First-principles data

Within HSE06, PbZnO2 in P3121 is found to have a theoretical least direct gap of 3.04 eV and a theoretical band gap with spin-orbit coupling of 2.73 eV.
Within HSE06, InAsO4 in P3121 is found to have a theoretical least direct gap of 4.60 eV, a theoretical band gap with spin-orbit coupling of 4.48 eV, a density of 4.35 g/cm³ and an energy above competing phases of 64 meV/atom.
Within HSE06+D3, CsMg2BiTe in Pnma is found to have a theoretical least direct gap of 1.41 eV, a theoretical band gap with spin-orbit coupling of 1.00 eV, a density of 5.17 g/cm³ and an energy above competing phases of 6 meV/atom.
Within HSE06, SmZnAsO in R-3m (remark: 4f levels left out) is found to have a theoretical least direct gap of 1.73 eV and a theoretical band gap with spin-orbit coupling of 1.47 eV. Experiment gives SmZnAsO (P4/nmm) a band gap of 1.9 eV (optical).
Cs2Sb2TeS3 in P-1 was studied in HSE06, where its theoretical least direct gap equals 2.22 eV and its theoretical band gap with spin-orbit coupling equals 2.02 eV.
Within HSE06, Gd3SiO5N in Cmc2_1 is found to have a theoretical least direct gap of 4.62 eV and a theoretical band gap with spin-orbit coupling of 4.59 eV.
Tl2TeO6 in P321 was studied in HSE06, where its theoretical least direct gap equals 0.98 eV.
AuGaTe2 in I-42d was studied in HSE06, where its theoretical least direct gap equals 0.24 eV.